Computed values

PET-OMat-S (machine-learned potential) run on monoclinic Ge₅N₈Sn (space group Pm) finished: volume = 13 Å³/atom
PBEsol run on rhombohedral C₂HfN₃Ti₄ (space group R3m) finished: formation energy = -1.5 eV/atom
PET-OMat-S (machine-learned potential) run on orthorhombic GeSc₂Te₄ (space group Cccm) finished: volume = 30 Å³/atom
Buckingham (force field) run on anatase (titanium(IV) oxide), external pressure of 2 GPa finished: volume = 11 Å³/atom; vs experiment: TiO2 (I41/amd) at ambient pressure: volume 11.17 Å³/atom (diffraction)
HSE06@PBE run on trigonal HfS₄Zr (space group P-3m1), -4.5% [1-100] uniaxial strain finished: computed band gap = 1.3 eV
GW (G₀W₀@PBEsol) run on cubic O₈SiZr₃ (space group P-43m), with the lattice vectors of Zr₃TiO₈ finished: computed band gap = 5.6 eV
HSE06 run on monoclinic Ag₅In₃O₄ (space group C2/m) finished: computed band gap = 0.0 eV
rSCAN run on CaHgCl4, sheet finished: electron affinity = 4.8 eV
PBE run on magnetite (triiron tetraoxide) (space group Fd-3m), -1.2% biaxial strain parallel to (001) (remark: not the ground state) finished: volume = 11 Å³/atom; vs experiment: unstrained Fe3O4 (Fd-3m): volume 10.53 Å³/atom (8 K, diffraction)
PET-MAD-S 1.6 (machine-learned potential) run on monoclinic Ge₂NiPd (space group P2₁/m), -0.5% biaxial strain parallel to (001) finished: volume = 15 Å³/atom
PET-OMat-S (machine-learned potential) run on cubic HfB (hafnium monoboride) (space group Fm-3m), with the lattice vectors of HfC finished: bulk modulus = 270 GPa
SevenNet-0 (machine-learned potential) run on monoclinic Cd₄SSeTe₂ (space group Pm) finished: bulk modulus = 37 GPa
MACE-MPA-0 (machine-learned potential) run on orthorhombic Fe₂HfMgPt₂ (space group Imm2) finished: bulk modulus = 174 GPa
BLYP run on alpha-molybdenum diboride (space group P6/mmm) finished: volume = 9 Å³/atom; vs experiment: volume 8.14 Å³/atom (diffraction)
r²SCAN run on Cs2Te3 (space group Cmc21), +0.75% shear strain between [100] and [010] finished: mean distance to the nearest neighbour = 3.222 Å, shortest distance from Cs to its first shell of neighbours = 3.841 Å, longest distance from Cs to its first shell of neighbours = 4.155 Å
PBE run on tetragonal NaLaTi₂O₆ (sodium lanthanum titanate) (space group P4/mmm), +1% biaxial strain parallel to (110) finished: computed smallest direct gap = 2.121 eV
r²SCAN run on Mg2CdZnSe4 (space group P4/mmm), -2.25% biaxial strain in the (110) plane, other dimensions held finished: energy relative to the unstrained cell = 11.76 meV/atom, mean in-plane stress, positive in tension = -4.234 GPa
PBE run on MnFe2Si (space group R-3m) (remark: doubtful) finished: lattice constant a = 3.950 Å, lattice constant c = 9.697 Å, density = 7.404 g/cm³, mean distance to the nearest neighbour = 2.402 Å, shortest distance from Fe to its first shell of neighbours = 2.399 Å, longest distance from Fe to its first shell of neighbours = 2.824 Å
PBEsol run on B27 iron monoboride, +1.6% biaxial strain parallel to (001) finished: lattice constant a = 5.442 Å, lattice constant b = 2.986 Å, lattice constant c = 3.922 Å, density = 6.946 g/cm³, mean distance to the nearest neighbour = 1.957 Å, shortest distance from B to its first shell of neighbours = 1.804 Å; vs experiment: FeB (Pnma): a = 5.502, b = 2.948, c = 4.06 Å (300 K, diffraction, on the paper's own axes); unstrained FeB (orthorhombic, Pnma): density 6.7 g/cm³
PW91 run on trigonal AuS₂Sb (space group P3m1), external pressure of 2 GPa finished: volume = 26 Å³/atom
r²SCAN run on trigonal Al₃NiPt (space group P3m1), external pressure of 4 GPa finished: density of states within about 0.2 eV of the Fermi level = 0.189 states/eV per atom
PBEsol run on BrNTa, 2D slab finished: density of states within about 0.2 eV of the Fermi level = 1.006 states/eV per atom
GLLB-SC run on rhombohedral LiNaNb₂O₆ (space group R3) finished: computed smallest direct gap = 5.757 eV
PBE run on GeSb2S4, sheet finished: mean in-plane Young's modulus of the sheet = 81.79 N/m
LDA+U run on trigonal Hf₃S₈V (space group P-3m1), +1% biaxial strain parallel to (0001) finished: largest spin moment on one atom = 1.799 μB
PBEsol run on FePd (space group R-3m), -3% biaxial strain in the (0001) plane finished: strain normal to the (0001) plane = 2.020 %
SevenNet-0 (machine-learned potential) run on rhombohedral NiCO₃ (nickelous carbonate) (space group R-3c), +1% biaxial strain parallel to (0001) finished: volume = 9 Å³/atom; vs experiment: unstrained NiCO3 (R-3c): volume 9.05 Å³/atom (diffraction)
vdW-DF-C09 run on orthorhombic Br₃Cl₃Ru₂ (space group Amm2), +3% [100] uniaxial strain finished: density of states within about 0.2 eV of the Fermi level = 0.755 states/eV per atom, energy relative to the unstrained cell = 6.730 meV/atom, uniaxial stress, positive in tension = 2.783 GPa
PBE run on orthorhombic CdMgO₄Zn₂ (space group Amm2), +0.75% [010] uniaxial strain finished: hole mass (harmonic mean over directions) = 0.518 m_e, energy relative to the unstrained cell = 0.201 meV/atom, uniaxial stress, positive in tension = 0.722 GPa
r²SCAN run on monoclinic Mg₅S₆Zn (space group C2/m), +1% [100] uniaxial strain finished: lattice constant a = 19.19 Å, lattice constant b = 3.652 Å, lattice constant c = 6.329 Å, density = 3.016 g/cm³, mean distance to the nearest neighbour = 2.574 Å, shortest distance from S to its first shell of neighbours = 2.562 Å
PBE run on rhombohedral Li₂NbO₆Ta (space group R3), +2.25% biaxial strain parallel to (11-20), zero out-of-plane strain finished: mean electron effective mass = 1.06 m_e
r²SCAN run on Cu2AlInTe4 (space group I-4) finished: formation energy = -0.4 eV/atom